Calculated properties

Crystal  Symmetry  System  Functional  Remark  Result  experiment
fluorite-type LuH2  Fm-3m  (110) surface, 7.1 Å film  GGA-PBE  -  work function 2.0 eV  -
rock-salt TiC  Fm-3m  (110) surface, 4.6 Å film  LDA  doubtful: it includes the strain energy of another functional's geometry  surface energy 4.2 J/m²  TiC (Fm-3m): mean surface energy = 1.19 J/m² (polycrystal)
Ti2CoAl3  Pmm2  -  GGA-PBEsol  -  lattice constant a 3.837 Å; lattice constant b 3.919 Å; lattice constant c 11.52 Å  -
wurtzite indium arsenide  P6_3mc  (10-10) surface, d_slab = 11.2 Å  GGA-PBEsol  -  ionization potential 4.9 eV  InAs (F-43m): ionisation energy = 5.3 eV (photoemission threshold)
ordered Ge0.5Si0.5O2  C222_1  (1 1 0) surface, d_slab = 5.1 Å  HSE06@PBE  -  ionization potential 9.8 eV  -
HfZr3Se7S  C2  -  PET-OMAD-S (machine-learned potential)  -  volume 25 Å³ per atom  -
AlIn3Sc2N6  -  thin film exposing the (010) face, film thickness ~10 Å, plane indexed on the ordered lattice, As replacing the outermost N atoms  GGA-PBEsol  -  work function 4.9 eV  -
ZrHf2Se3Te3  Cm  ultrathin sheet, 2-layer slab  GGA-PBE  -  density of states within about 0.2 eV of the Fermi level 0.175 states/eV per atom  -
η-diiron carbide  -  (0 0 1) surface, d_slab = 7.0 Å  GGA-PBE  -  density of states within about 0.2 eV of the Fermi level 0.837 states/eV per atom; spin polarisation near the Fermi level -58.56 %; largest spin moment on one atom 2.237 μB  -
Ge3Si5  Amm2  neutral Ge vacancy (site 1 of 2), under +4.5% of biaxial strain in the (001) plane, 32-atom cell, Ge-rich  LDA  doubtful: it includes the strain energy of another functional's geometry  defect formation energy 3.5 eV  -
wurtzite cadmium sulphide  P6_3mc  (11-20) surface, d_slab = 8.4 Å  GGA-PBE  -  surface energy 0.3 J/m²  -
Ga2In2S3Se  P3m1  neutral vacancy on the Ga sublattice (site 1 of 2), +1.5% biaxial (0001) strain, 32-atom supercell, elemental reference states  PBE+D4  doubtful: it includes the strain energy of another functional's geometry  defect formation energy 2.9 eV  -
WNb2TaO8  Cmm2  Sb-for-Nb substitution (site 2 of 2), x_Sb = 12.5%  GGA-PBEsol  -  lattice constant a 6.826 Å; lattice constant b 6.928 Å; lattice constant c 5.930 Å; mean distance from the doped site to its 6 nearest neighbours 2.257 Å; change in volume per atom 1.452 %  -
ScTaO4 (scandium tantalate)  I-4m2  -  SevenNet-l3i5+D3(BJ) (machine-learned potential)  -  bulk modulus 178 GPa  -
ordered Hf0.75Zr0.25O2  I-42m  neutral vacancy on the O sublattice (next to 1 Hf and 1 Zr), relative to the pure elements, supercell of 24 atoms  GGA-PBE  -  defect formation energy 6.0 eV  -
VHfN2  P-6m2  (11-20) surface, d_slab = 4.4 Å  MACE-MPA-0 (machine-learned potential)  -  surface energy 1.9 J/m²  -
Ni3CoSi8  P4/mmm  Cu-for-Ni substitution (site 1 of 2), 1 out of 12  GGA-PBE  -  substitution energy 1.9 eV  -
2H-WSSe  P63mc  sheet, 3 layers  GGA-PBE  -  computed band gap 0.3 eV  WSSe (P3m1): optical gap = 1.84 eV (film, 1 layer, photoluminescence band centre)
alpha-germanium telluride  -  (11-20) surface, d_slab = 4.2 Å  HSE06@PBE  -  computed smallest direct gap 1.152 eV  -
SnSb (tin antimonide)  I-4m2  (1 0 0) surface, d_slab = 14.9 Å  GGA-PBEsol  -  surface energy 0.4 J/m²  -
NbTaK2O6  P4/mmm  neutral H interstitial, 40-site supercell  GGA-PBEsol  -  computed widest gap near the Fermi level 1.726 eV; computed gap between filled and empty levels 0.000 eV  undoped KTa0.5Nb0.5O3 (alloy): band gap = 3.6 eV
Pd2CoFe  Pmmm  (1 1 0) surface, d_slab = 4.4 Å  r²SCAN  -  work function 4.7 eV  -
Cu2O  Pn-3m  Zn substituting for Cu, 1 in 32  GGA-PBEsol  -  substitution energy 0.2 eV  -
ordered Sc0.5Al0.5N  R-3m  (11-20) surface, d_slab = 4.5 Å  BLYP  doubtful: it includes the strain energy of another functional's geometry  surface energy 2.6 J/m²  -
NaLaS2  I41/amd  (110) surface, 4.1 Å film  GGA-PBEsol  -  mean distance to the nearest neighbour 2.659 Å; distance between the film's outermost nuclei 1.996 Å; shortest distance between two atoms 2.653 Å  -
Ti3TaSi8  Amm2  Sb substituting for Si (next to 4 Si, 1 Ta and 3 Ti), 12.5% Sb  GGA-PBE  -  density of states within about 0.4 eV of the Fermi level 0.488 states/eV per atom  -
TiHf2NbO8  C2/m  neutral O vacancy (next to 1 Hf, 1 Nb and 1 Ti), 36-atom cell, from the pure elements  LDA  -  defect formation energy 6.5 eV  -
Ni2BaP2  I4/mmm  -  LDA  doubtful: it includes the strain energy of another functional's geometry  energy of formation -0.8 eV per atom  -
ordered W0.2Mo0.8C  Amm2  (0 1 0) surface, d_slab = 14.5 Å  GGA-PBEsol  -  work function 4.3 eV  -
vacancy-ordered double perovskite Cs2PtBr6  Fm-3m  V substituting for Pt, 1 in 4  HSE  -  computed gap between filled and empty levels 1.748 eV; net spin moment of the cell 1 μB; largest spin moment on one atom 1.102 μB  -
HfTi3  -  (0001) film, about 9 Å thick, with Al for the outermost Hf  LDA  -  net moment 0.1 μB per atom  -
RuBr3 (ruthenium(III) bromide)  P6_3/mcm  neutral H interstitial, Ru-rich limit, 24-atom supercell  PET-MAD-S 1.6 (machine-learned potential)  doubtful: it includes the strain energy of another functional's geometry  defect formation energy 0.7 eV  -